| Crystal | Symmetry | System | Theory | Remark | Calculated band gap [eV] | experiment |
|---|---|---|---|---|---|---|
| lonsdaleite elemental silicon | - | (0001) surface, slab thickness 12.7 Å, H-passivated | HSE06 | - | 1.38 | bulk Si (4-layer polytype, P63/mmc): band gap 1.2 eV (optical transmission) |
| beta-trisilicon tetranitride | - | (0001) surface, t_film = 7.3 Å | PBEsol | - | 1.93 | bulk Si3N4 (amorphous): band gap 5.0 eV (298 K) |
| CaMgScGe2 (calcium magnesium scandium germanide) | Cmmm | - | PBEsol | - | 0.00 | - |
| iron ditelluride (FeTe2) | - | (010) slab, around 9 Å in thickness | PBE | - | 0.00 | - |
| LiZrTa intermetallic | P6_3/mmc | (10-10) surface, t_film = 8.2 Å | optB88-vdW | - | 0.00 | - |
| InAlPSb | Pmm2 | - | PBE | - | 0.00 | - |
| Be2PI | R3m | - | HSE06 | - | 1.90 | - |
| Sb2Se2Te | - | two-dimensional crystal | PBE0@PBE | - | 1.79 | - |
| naquite (iron monosilicide) | - | (001) surface, t_film = 6.7 Å | rev-vdW-DF2 | doubtful | 0.00 | bulk FeSi (cubic, P213): band gap 0.06 eV (approximate, below 100 K; gap closes at higher temperature) |
| digallium pentatelluride (Ga2Te5) | I4/m | - | HSE06@PBE | - | 1.25 | Ga2Te5 (I4/m): smallest direct gap 1.36 eV (film, optical absorption corrected for scattering) |
| thortveitite-type In2Ge2O7 | C2/m | (110) surface, 15.7 Å film | LDA | - | 1.53 | bulk In2Ge2O7 (C2/m): band gap 4.43 eV |
| RuPdGeSi | P2_1 | (100) surface, t_film = 4.8 Å | PBEsol | - | 0.00 | - |
| TiSn2S4Se2 | Cm | - | PBE+D3(BJ) | doubtful: the gap is so narrow that the bands may be crossed or inverted | 0.04 | - |
| 4H-stannic sulfide | - | - | r²SCAN+rVV10 | - | 1.34 | band gap 2.22 eV (4-layer polytype, optical absorption) |
| ScAlN2 (scandium aluminum nitride) | P-4m2 | - | PBEsol0 | - | 4.00 | - |
| MgCd3O4 | P3m1 | - | HSE06 | - | 1.47 | - |